Computed values

With derived from a search for surface states (r2SCAN+rVV10), we obtain for MgBeSn2P4 in I-4 (remark: may differ on a face or cut of like energy) a share of the crystal's semilocal gap that the face keeps of 62 %.
With DD-RSH-CAM with spin-orbit coupling, we obtain for BaAg2GeS4 in I-42m, #121 a calculated band gap of 2.17 eV. Experimentally, BaAg2GeS4 (I-42m) has a band gap of 2.02 eV (tetragonal).
With HSE06, we obtain for PbSb2Te4 in R-3m, #166 a calculated least direct gap of 0.78 eV, a calculated band gap with spin-orbit coupling of 0.29 eV, a density of 6.75 g/cm³ and an energy above competing phases of 10 meV/atom.
Calculations on Fe14CoAl in R3m, #160 with r2SCAN yield a net magnetic moment of 2.38 μB per atom.
Calculations on ZrMnP in Pnma with r2SCAN (remark: the magnetic order is undecided) yield a largest atomic moment of 2.49 μB, a magnetisation of 0.55 T, a size of the spin polarisation at Fermi level of 29 % and a lead of parallel spins over the best other order of 3 meV per magnetic atom. In experiments on it, the net moment is 0.633 μB/atom (at 50 K, by magnetometry, on a single crystal).
Calculations on Sc3MoO6 in R-3, #148 with r2SCAN+U+rVV10 yield a bulk modulus of 189 GPa.
Calculations on a neutral missing C atom in o-MAX TiMo2AlC2 with r2SCAN yield a change of the net moment by a vacancy of 0.00 μB.
With r2SCAN, against HSE06's band edges, we obtain for Fe at the Ge position in chalcopyrite ZGP in I-42d, #122 a defect's donor level, below the conduction-band bottom of 1.73 eV, a defect's acceptor level, above the valence-band top of 0.48 eV, a defect's deepest level, from the nearer band edge of 0.56 eV, a peak of the defect's emission of 1.25 eV and a defect's classical barrier to capture of 5.08 eV.
Calculations on Zr2Zn2In in Cmmm, #65 with r2SCAN yield a phonon-limited resistivity at 300 K along the best direction in r2SCAN of 31.08 μΩ cm, a ratio of the highest to the lowest resistivity by direction in r2SCAN of 1.46, a phonon-limited resistivity at 77 K by Ziman's formula in r2SCAN of 6.22 μΩ cm, a rise of the phonon-limited resistivity with temperature at 300 K in r2SCAN of 0.356 % per K, a Drude lifetime of the electrons at 300 K in r2SCAN of 11.9 fs and a plasma energy in r2SCAN of 3.35 eV.
With r2SCAN+rVV10, we obtain for LiCuIn2Te4 in I-4, #82 a density of 5.40 g/cm³, an energy above competing phases of 6 meV/atom and a cohesive energy of 3.15 eV/atom.
Calculations on the (110) surface of Zr2N in P42/mnm with r2SCAN yield a surface energy of 2.17 J/m².
With r2SCAN+rVV10, we obtain for Ta2NiSe4 in P-3m1, #164 a volume of 18.9 Å³ per atom.
Calculations on BaMg2O3 in Cmc2_1, #36 with r2SCAN yield a formation energy of -2.81 eV per atom.
Calculations on the (100) surface of SrTb2Se4 in Pnma, #62 with r2SCAN yield a surface energy of 0.51 J/m².
Calculations on pyrochlore yttrium ruthenate with r2SCAN+U yield a volume of 11.9 Å³ per atom.
With RPBE, we obtain for the (001) surface of BaNbMo2Te3 in P2_1/m, #11 an adsorption energy of H by RPBE of 0.11 eV, an adsorption energy of OH by RPBE of -1.333 eV and an adsorption energy of H less that of OH by RPBE of 1.44 eV.
Calculations on Ba2SiTe2S2 in P2_1/m, #11 with r2SCAN+rVV10 yield a density of 4.71 g/cm³, an energy above competing phases of 100 meV/atom and a cohesive energy of 4.45 eV/atom.
Calculations on potassium zinc phosphate in P2_1, #4 with r2SCAN yield a volume of 14.3 Å³ per atom. As measured, KZnPO4 (Pna21) has a volume of 15.30 Å³/atom (diffraction).
Calculations on the (001) surface of Pd6CuGa2 in P4_2/mnm, #136 with r2SCAN yield a work function of 4.78 eV.
With r2SCAN+U, we obtain for LuCrO4 in I4_1/a, #88 a formation energy of -2.74 eV per atom.
With HSE06 with spin-orbit coupling where it matters, over all directions, we obtain for SrIn2O4 in Pnma (carriers: electrons) a mean electron effective mass of 0.28 electron masses.
With RPBE, we obtain for the (001) surface of MgPd5Se in P4/mmm an adsorption energy of O by RPBE of 1.696 eV, an adsorption energy of OOH by RPBE of 4.24 eV and an adsorption energy of O less that of OOH by RPBE of -2.54 eV.
With r2SCAN, we obtain for calcium metagermanate wollastonite a depth of the self-trapped hole's level of 2.05 eV and a hole self-trapping energy of 0.738 eV.
Calculations on Ba12Ru3MoO28 in P1, #1 with r2SCAN (remark: the magnetic order is undecided) yield a net magnetic moment of 0.05 μB per atom.